Computed values

According to DFT (PBEsol), the (100) surface of PbCdS2 (Pmn21) (5.8 Å film) has an ionisation energy of 5.0 eV.
At the PET-MAD-S 1.6 (machine-learned potential) level, a neutral Ta monovacancy (V_Ta) in hexagonal TaW₂N₃ (P-6m2) (pure-element reservoirs, 24-atom supercell) shows a formation energy of -0.4 eV.
At the DFT (PBE) level, O on the N site (O_N) (site 3 of 3) in orthorhombic Hf₄ZrN₅ (Immm) (O doping level: 20%) shows a N(E) within ~0.4 eV of EF of 0.353 states/eV per atom.
At the SCAN level, the (100) surface of tetragonal InAl₂As₃ (I-4m2) (film thickness 8.2 Å) shows an electron affinity χ of 4.1 eV.
At the DFT (PBEsol) level, monoclinic YScN₂ (C2/m) shows a mean atomic volume of 13 Å^3/atom.
At the DFT (PBE) level, the (100) surface of orthorhombic TiWO₅ (Pmn2₁) (film thickness 5.7 Å) shows an ionisation energy of 7.1 eV.
At the DFT (PBE) level, the (11-20) surface of rhombohedral InGaSbAs (R3m) (film thickness 6.6 Å) shows an electron affinity χ of 4.6 eV.
At the DFT (PBE) level, orthorhombic CaIrO₃ (Cmcm) shows a net magnetization of 0.2 μB/atom. Experimentally, it has a saturation moment per atom of 0.008 μB (polycrystal, 5 K, SQUID magnetometry).
According to MS2, rhombohedral LiNbO₃ (R3c) has a calculated bandgap energy of 3.6 eV. When it is measured, the band gap is 4.0 eV (approximate value).
According to AM05, rhombohedral InGaS₃ (R32) (remark: doubtful: it includes the strain energy of another functional's geometry) has an enthalpy of formation of -0.5 eV/atom.
At the DFT (PBE) level, S on the Te site (S_Te) in tetragonal MgCdTe₂ (P-4m2) (sublattice concentration 1/16) shows an energy of substitution of -0.5 eV.
At the DFT (LDA) level, the (110) surface of cubic AgCuNiSn (F-43m) (film thickness 4.4 Å) (remark: doubtful: it includes the strain energy of another functional's geometry) shows an E_surf of 1.2 J/m².
According to DFT (PBE), diamond (C) has a unit-cell edge length a of 3.572 Å. Measurements on it find a = 3.57 Å (cubic, 298 K).
At the MACE-MPA-0 (machine-learned potential) level, Cu substituting for Pt in Pt2Si (I4/mmm) (1 in 16) (remark: doubtful: it relaxed to a cell whose proportions differ from the given one's by over 8%) shows an energy of substitution of 1.1 eV.
At the DFT (r2SCAN) level, the (11-20) surface of rhombohedral CdZn₄Se₅ (R3m) (film thickness 8.2 Å) shows an ionisation energy of 6.0 eV.
At the DFT (PBEsol) level, a neutral Al monovacancy (V_Al) in Nb₂AlC MAX phase (pure-element reservoirs, 32-atom supercell) shows a formation energy of 3.4 eV.
At the SevenNet-0 (machine-learned potential) level, Mo2CSi (Pmn21) shows a compression modulus of 207 GPa.
At the DFT (PBE) level, the (101) surface of gamma-TiCu (P4/nmm) (film thickness 11.1 Å) shows a N(E) within ~0.2 eV of EF of 0.900 states/eV per atom.
At the DFT (PBE) level, a neutral Te-on-S antisite (site 1 of 2) in Pb4S2SeTe (P2/m) (32-atom cell, from the pure elements) (remark: doubtful) shows a formation energy of 0.7 eV.
According to DFT (PBE), B2 CoFe has a maximum atom-resolved spin moment of 2.833 Bohr magnetons. In the lab, CoFe (Pm-3m) shows an ordered moment of 2.9 μB (for Fe).
At the GFN1-xTB (tight binding) level, a neutral C vacancy in Ge5C (P-1) (24-atom cell) shows a N(E) within ~0.4 eV of EF of 0.236 states/eV per atom.
According to PBE+D3(BJ), Sn on the In site (Sn_In) (6-fold site) in 3R-ZnIn₂S₄ (Sn doping level: 12.5%) has a unit-cell edge length a of 3.893 Å, a unit-cell parameter c of 36.59 Å, a ⟨dNN⟩ (dopant site, 6-fold coordination) of 2.707 Å and a ΔV/V (per-atom volumes) of 0.745 %.
At the PET-OMAD-S (machine-learned potential) level, the (111) surface of LaIn3 (Pm-3m) (10.8 Å film) shows an E_surf of 0.6 J/m².
According to DFT (PBE), trigonal CdHgTe₂ (P3m1) has a unit-cell edge length a of 4.679 Å, a unit-cell parameter c of 7.670 Å, a ρ_calc of 6.490 g cm⁻³, a mean distance to the closest neighbouring atom of 2.865 Å and a shortest interatomic distance of 2.861 Å.